Calculated properties

Q: What does vdW-DF-C09 give for the (11-20) surface of MoP (space group P-6m2) (11.2 Å film)?
A: The work function is 4.62 eV.

Task: estimate the SevenNet-0 (machine-learned potential) result for a bismuth-on-niobium substitution (Bi_Nb) (site 3 of 3) in TaNbCN (space group Pm, monoclinic) (1-in-6 replacement).
Answer: energy of substitution 5.97 eV

Q: What does PBE give for monoclinic zinc tungstate(001) surface (10.0 Å thick film)?
A: The ionization potential is 7.74 eV.

Task: estimate the PBE result for chalcopyrite cadmium silicon arsenide(110) surface (space group I-42d, tetragonal) (6.3 Å thick film).
Answer: ionization potential 5.08 eV

Task: estimate the r2SCAN+D3(BJ) result for a freestanding sheet of H2CdO2 (space group P-3m1, trigonal) (thickness of 3 layers) (remark: doubtful).
Answer: directionally averaged hole effective mass (harmonic mean) 1.086 mₑ

Task: estimate the PBEsol result for a silicon-on-arsenic substitution (Si_As) (site 4 of 4) in GaAlAs2 (space group P1, triclinic) (1-in-16 replacement).
Answer: energy of substitution 1.73 eV

Q: What does LDA give for I substituting for Se (site 1 of 3) in InGa3Se3S (space group P3m1) (1 in 12) (remark: doubtful: the moment doesn't fit the electron count, so bands are partly filled on this k-mesh)?
A: The net spin magnetic moment per cell is 0.556 Bohr magnetons and the largest on-site spin moment is 0.038 Bohr magnetons.

Q: What does PET-MAD-S 1.6 (machine-learned potential) give for TaNbAsP (space group Imm2, orthorhombic)?
A: The volume per atom is 16.7 Å³/atom.

Q: What does PBE give for rutile magnesium fluoride (space group P42/mnm, tetragonal)?
A: The static dielectric constant is 5.6.
Experimentally, it has a static permittivity of 5.5.

Q: What does PBE give for Al3InN4 (space group Pm-3m, cubic)?
A: The mass density is 5.314 g/cm3, the mean NN distance is 2.142 Å, the a is 4.285 Å, the average distance from Al to its 6 nearest neighbors is 2.142 Å and the average distance from In to its 6 nearest neighbors is 2.142 Å.

Q: What does PBE give for Ti substituting for Ga (site 4 of 5) in InGa5P5As (space group P3m1) (5% Ti)?
A: The net spin magnetic moment per cell is 1 Bohr magnetons and the largest on-site spin moment is 0.642 Bohr magnetons.

Q: What does AM05 give for L10 FeNi (space group P4/mmm)?
A: The density of states N(E) averaged over approximately EF ± 0.2 eV is 0.630 states/eV per atom, the mean magnitude of the group velocity on the Fermi surface is 4.515 10⁵ m/s, the spin polarisation in the vicinity of the Fermi level is -30.09 % and the largest on-site spin moment is 2.493 Bohr magnetons.
Measurements on FeNi (alloy, Fm-3m) find an ordered moment of 2.6 μB (for Fe, neutron diffuse scattering).

Q: What does r2SCAN give for hexagonal lithium antimonide(0001) surface (16.7 Å thick film) (remark: doubtful: it includes the strain energy of another functional's geometry)?
A: The surface formation energy is 0.39 J/m2.

Q: What does PBEsol give for a (110) surface slab of TiZn (approximately 9 Å thick)?
A: The work function is 4.60 eV.

Q: What does MS2 give for a neutral C vacancy (next to 1 Si and 3 W) in WSiC2 (space group P3m1) (36-atom cell, from the pure elements) (remark: doubtful: it includes the strain energy of another functional's geometry)?
A: The energy of formation is -0.06 eV.

Q: What does SevenNet-l3i5 (machine-learned potential) give for a chromium-on-tungsten substitution (Cr_W) in WMoSe2Te2 (space group P3m1, trigonal) (1-in-4 replacement) (remark: doubtful: it includes the strain energy of another functional's geometry)?
A: The energy of substitution is 0.39 eV.